{"compound": "rhombohedral S₅SeSn₃", "space_group": "No. 146", "method": "r2SCAN+rVV10", "V/N [Å³/atom]": 23.7}
{"compound": "rhombohedral COZr₂", "space_group": "No. 166", "system": "-1% [0001] uniaxial strain", "method": "DFT (PBEsol)", "V/N [Å³/atom]": 12.3}
{"compound": "two-layer pseudowollastonite (calcium metasilicate)", "system": "biaxially strained by +2% in the (001) plane", "method": "MACE-MPA-0 (machine-learned potential)", "V/N [Å³/atom]": 14.1, "experimental value": "unstrained CaSiO3 (C2/c): volume = 13.27 Å³/atom (diffraction)"}
{"compound": "hexagonal MgY₅", "space_group": "No. 187", "method": "HSEsol+SOC", "V/N [Å³/atom]": 31.5}
{"compound": "orthorhombic aluminum tetraoxycarbide", "space_group": "No. 36", "system": "+1% [010] uniaxial strain", "method": "DFT (PBEsol)", "V/N [Å³/atom]": 12.5, "experimental value": "unstrained Al4CO4 (Cmc21): volume = 12.46 Å³/atom (diffraction)"}
{"compound": "Zr2Si3C4Ge", "space_group": "I-4m2", "method": "DFT (r2SCAN)", "V/N [Å³/atom]": 14.5}
{"compound": "Mo6PtIr", "space_group": "Pm-3", "method": "DFT (r2SCAN)", "V/N [Å³/atom]": 15.4}
{"compound": "tetragonal Au₂S₄W", "space_group": "No. 121", "method": "r2SCAN+rVV10", "V/N [Å³/atom]": 23.3}